Computed values

With PET-OMat-S (machine-learned potential), we obtain for Ni2AsBi in P-6m2, hexagonal (remark: without LO-TO splitting) a highest zone-center phonon of 257 cm-1.
With DFT (LDA), we obtain for tetragonal YOCl(100) in P4/nmm, tetragonal (thickness t = 3.9 Å) an electron affinity of 2.34 eV.
With optB88-vdW, we obtain for substitutional Bi on the Sn site (4-fold site) in Sn5C3 in P-43m, cubic (substitution level 1/20) a density of states within about 0.4 eV of the Fermi level of 0.170 states/eV per atom.
When CdI2O6 (P212121) is measured, the volume is 15.86 Å³/atom (diffraction). With PBE+D3(BJ), we obtain for delta-CdI2O6 a volume of 15.8 Å³/atom.
Calculations on substitutional Nb on the Ta site (next to 3 C) in Ta4CN in P-3m1, trigonal (substitution level 1/16) with DFT-r2SCAN yield a density of states within about 0.4 eV of the Fermi level of 0.348 states/eV per atom.
With DFT-r2SCAN, we obtain for Rh2Bi in Fm-3m a lattice constant a of 6.166 Å.
With MACE-MPA-0 (machine-learned potential), we obtain for SrZn2AsSb in P3m1, trigonal a bulk modulus of 48 GPa.
Experiment gives ZnTe (F-43m) a surface energy of 0.56 J/m² ((110) face, fracture energy, fracture experiments). With DFT-PBE, we obtain for ZnTe(10-10) in P6422, hexagonal (thickness t = 13.5 Å) (remark: doubtful: it includes the strain energy of another functional's geometry) a surface energy of 0.32 J/m2.
With DFT-PBE, we obtain for NbMoSSe3 in P3m1, trigonal a density of states within about 0.4 eV of the Fermi level of 0.390 states/eV per atom.
When the (110) surface of GaAs (F-43m) is measured, the ionisation energy is 5.56 eV ((110) face). With DFT-PBEsol, we obtain for zinc-blende GaAs(110) (thickness t = 18.1 Å) an ionization potential of 4.92 eV.
Calculations on Nb2WMo2(110) in C2/m, monoclinic (thickness t = 12.7 Å) with DFT-PBE yield a work function of 4.19 eV.
With DFT-PBEsol, we obtain for a (100) slab of BaHCl (approximately 9 Å thick, with Ca on the outermost Ba sites) an electron affinity of 2.15 eV.
Calculations on tetragonal zircon BiVO4(110) (thickness t = 10.5 Å) with DFT-HSE06 yield a calculated band gap of 3.89 eV.
Calculations on AgCdIn in Fmmm, orthorhombic with DFT (LDA) yield a lowest optical phonon at the zone centre (negative if imaginary) of 49.24 cm⁻¹.
With DFT-r2SCAN, we obtain for L12 YIn3 a density of states within about 0.4 eV of the Fermi level of 0.387 states/eV per atom.
Calculations on a two-dimensional structure of In4Se3S in Pm, monoclinic (2 layers thick) with r2SCAN+rVV10 yield an electron effective mass of 0.19 m_e.
Calculations on a neutral Te vacancy (next to 3 Ge and 3 Sb) in a sheet of GeSb2SeTe3 (28 atoms/cell) with WC (remark: doubtful) yield an electron affinity of 4.64 eV.
Calculations on AlGa3PBi2Sb in Cm with DFT-PBEsol yield a formation energy of -0.06 eV/atom.
Calculations on AlPO4(100) in I-4, tetragonal (thickness t = 5.1 Å) with HSE06@PBE yield an ionization potential of 9.77 eV.
With DFT-PBEsol, we obtain for substitutional Ca on the La site in LiLaSb2 in P4/nmm, tetragonal (substitution level 1/8) (remark: doubtful) a density of states within about 0.4 eV of the Fermi level of 0.303 states/eV per atom.
With DFT-PBEsol, we obtain for Ge4S3Se5(100) in C2, monoclinic (thickness t = 5.1 Å) an ionization potential of 5.62 eV.
With MACE-MPA-0 (machine-learned potential), we obtain for RbKSn2O3 in R-3m, rhombohedral a shear modulus (Hill average) of 14.93 GPa, a Young's modulus (Hill average) of 36.69 GPa, an elastic constant C11 of 73.16 GPa, an elastic constant C12 of 17.90 GPa, an elastic constant C13 of 2.60 GPa and an elastic constant C33 of 32.17 GPa.
Calculations on Ge3Sn2Si3 in Cm with DFT-PBE yield a formation energy of 0.16 eV/atom.
With DFT-PBEsol, we obtain for LaRhGe3(100) in I4mm, tetragonal (thickness t = 8.8 Å) a work function of 4.13 eV.
Calculations on substitutional S on the Te site (site 1 of 6) in BiSb5Te6 in P3m1, trigonal (substitution level 1/18) with MACE-MPA-0+D3(BJ) (machine-learned potential) yield a substitution energy of -0.13 eV.
With PET-OMat-S (machine-learned potential), we obtain for a neutral N vacancy (next to 1 Al and 3 Ga) in GaAl2N3 in P63mc, hexagonal (48-atom supercell, elemental reference states) a formation energy of 3.07 eV.
Calculations on substitutional C on the N site in Li4NH in C2/c, monoclinic (substitution level 1/4) with DFT-PBE (remark: doubtful: it includes the strain energy of another functional's geometry) yield a substitution energy of 3.65 eV.
Calculations on GeSiN2O(010) in Cc, monoclinic (thickness t = 8.5 Å) with DFT-PBE yield an ionization potential of 6.56 eV.
With DFT-PBE, we obtain for NbCoPb(110) in F-43m, cubic (thickness t = 10.6 Å) an ionization potential of 4.23 eV.
Calculations on neutral antisite Zr on the Ge sublattice (site 1 of 2) in HfZrGe2O8 in I-4, tetragonal (24 atoms/cell) with DFT-PBE yield a calculated widest gap near the Fermi level of 4.051 eV and a calculated gap between filled and empty levels of 4.051 eV.
Calculations on rock-salt YN(001) in Fm-3m, cubic (thickness t = 9.8 Å) with DFT-PBE yield an ionization potential of 3.18 eV.
Calculations on Ti2TaAl3(110) in Pmmm, orthorhombic (thickness t = 4.6 Å) with DFT-PBEsol yield a density of states within about 0.2 eV of the Fermi level of 1.397 states/eV per atom.